{"formula": "LaWBO6", "sg": "P21", "xc": "r²SCAN+rVV10, with faces that a learned potential relaxed and DFT didn't", "formation energy of a 5 nm particle, from slabs that a learned potential relaxed and DFT didn't [eV per atom]": -2.849}
{"formula": "Mg4Ti5OsO16", "sg": "P1", "case": "(001) surface", "xc": "r²SCAN", "remark": "may be polar", "surface energy [J/m²]": 1.1}
{"formula": "PrIrSn2", "sg": "Immm", "case": "(101) surface", "xc": "r²SCAN", "work function [eV]": 3.5}
{"formula": "Pt8Sn", "sg": "#139", "xc": "r²SCAN", "energy of formation [eV per atom]": -0.2}
{"formula": "Zr5C3N2", "sg": "#166", "xc": "GGA-PBEsol", "bulk modulus [GPa]": 249}
{"formula": "Ta3O8", "sg": "Pmma", "case": "(201) surface", "xc": "r²SCAN", "work function [eV]": 7.4}
{"formula": "Cd2SiS4", "sg": "#82", "xc": "r²SCAN", "density [g/cm³]": 3.90, "energy above competing phases [meV/atom]": 23, "cohesive energy [eV/atom]": 3.43}
{"formula": "Sr2MgTeO6", "sg": "#12", "case": "neutral oxygen vacancy", "xc": "r²SCANh", "change of the net moment by a vacancy [μB]": 0.00}
{"formula": "Ba4Au7(BF4)F28", "sg": "#1", "xc": "r²SCAN", "shear modulus [GPa]": 12, "Young's modulus [GPa]": 31}
{"formula": "calcium orthovanadate", "sg": "#12", "xc": "r²SCAN", "volume [Å³ per atom]": 13}
{"formula": "CaMgZnP2", "sg": "#156", "xc": "r²SCAN", "volume [Å³ per atom]": 20}
{"formula": "m-gallium telluride", "lab value": "band gap = 1.65 eV (room-temperature photoluminescence peak)", "xc": "HSE", "computed band gap [eV]": 1.4}